First-principles data

According to r2SCAN, with independent particles, CaPdBi2 (space group No. 129) has a film's extinction coefficient k at 193 nm of 1.65, a film's refractive index n at 193 nm of 1.50 and a thickness for an optical density of 3 at 193 nm of 66 nm.

At the DFT-PBEsol level, Hf2NiGa3 (space group No. 166) shows a volume of 15.5 Å³ per atom.

At the rev-vdW-DF2 level, NdB (space group No. 63) shows an energy of formation of -0.34 eV per atom.

At the DFT (r2SCAN) level, Zr5Ni4Al (space group No. 83) shows a root-mean-square Fermi velocity of 2.74 10⁵ m/s, a plasma frequency along a of 2.24 eV, a plasma frequency along b of 2.24 eV and a plasma frequency along c of 3.32 eV.

At the r2SCAN+rVV10 level, Sr5Bi2Sb2 (space group No. 64) shows a bulk modulus of 34 GPa.

At the hybrid DFT (HSE06) level, CoScTe (space group No. 216) shows a computed least direct gap of 1.74 eV.

In experiments on InSbSe3 (α, orthorhombic), the band gap is 1.1 eV. At the r2SCAN+rVV10 level, InSbSe3 (space group No. 11) shows a computed band gap of 0.63 eV.

According to DFT (r2SCAN), Sr3Au2 (space group No. 148) has a net moment of 0.00 μB per atom.

According to r2SCAN+rVV10, B2 ScAl has an energy of formation of -0.48 eV per atom.

At the strained cells' stresses (r2SCAN+rVV10) level, NaInSn2 (space group No. 19) (temperature: 300, bands: hse06, carriers: electrons, doping: 19) shows a longitudinal modulus, as AMSET was given it of 64 GPa.

At the HSE06+D3 level, AgMg2AlS4 (space group Pmn21) shows a net moment of 0.00 μB per atom.

At the r2SCAN, with independent particles level, LaRhCu (space group No. 74) shows a film's extinction coefficient k at 365 nm of 3.06 and a film's refractive index n at 365 nm of 2.63.

According to DFT (r2SCAN), the (31-2) Pd4AuB surface (space group No. 12) has a surface energy of 1.41 J/m².

Experiment gives Al2SiO5 (Pnma) a thermal conductivity of 10.8 W/(m K) (polycrystal, 97% dense, 308 K, steady-state). At the DFT (r2SCAN) level, sillimanite (Al2SiO5) (space group No. 62) (temperature: 300) shows a lattice thermal conductivity along c at 300 K by the Boltzmann equation in r2SCAN of 28.93 W/(m K).

According to DFT (r2SCAN), YNi3Si2 (space group No. 12) has a ratio of the second-greatest to the greatest of the three principal plasma energies of 0.90, a share of sunlight that a flat surface absorbs of 44 %, a transmittance of daylight through a film 10 nm thick of 30 %, a plasmonic quality −ε1/ε2 at 633 nm of 0.14, a reflectance at 633 nm of 56 % and a contrast of the reflectance between polarisations at 633 nm of 3 points.

According to r2SCAN+rVV10, BaMg5Bi4 (space group No. 164) has a shear modulus of 18 GPa and a Young's modulus of 48 GPa.

According to DFT-PBEsol, the (331) samarium dititanate surface (space group No. 227) has a surface energy of 1.06 J/m².

At the an optimally tuned hybrid (PBE-based) level, ordered Mg0.8Hg0.2S (space group No. 160) shows a tuned share of exact exchange at short range of 25.3 % and a spread of the Wannier function that it's tuned on of 4.43 Å².

At the DFT (r2SCAN) level, the (103) surface of LaPd2Sb2 (space group P4/nmm) shows a work function of 4.13 eV.

According to r2SCAN+U, Ba3FeMoO7 (space group No. 107) has an energy of formation of -2.61 eV per atom.

According to DFT-PBEsol, In3Te2Se2 (space group No. 12) has a shear modulus of 21 GPa and a Young's modulus of 55 GPa.

At the r2SCAN+rVV10 level, AgSn2Se3 (space group Immm) shows a bulk modulus of 65 GPa.

At the Boltzmann equation in PET-MAD, on a structure that the potential relaxed and DFT didn't level, TlAgCdTe3 (space group No. 8) (temperature: 300) (remark: without scattering by electrons) shows a lattice thermal conductivity in its best direction at 300 K by the Boltzmann equation in a learned potential of 1.40 W/(m K), a lattice thermal conductivity in its worst direction at 300 K by the Boltzmann equation in a learned potential of 1.24 W/(m K), a ratio of the best direction's lattice thermal conductivity to the worst's at 300 K by the Boltzmann equation in a learned potential of 1.14, a lattice thermal conductivity along a at 300 K by the Boltzmann equation in a learned potential of 1.35 W/(m K), a lattice thermal conductivity along b at 300 K by the Boltzmann equation in a learned potential of 1.35 W/(m K) and a lattice thermal conductivity along c at 300 K by the Boltzmann equation in a learned potential of 1.24 W/(m K).

According to DFT (r2SCAN), Sn4As3 (space group R-3m) has a root-mean-square Fermi velocity of 8.94 10⁵ m/s, a plasma frequency along a of 5.40 eV, a plasma frequency along b of 5.40 eV and a plasma frequency along c of 3.77 eV.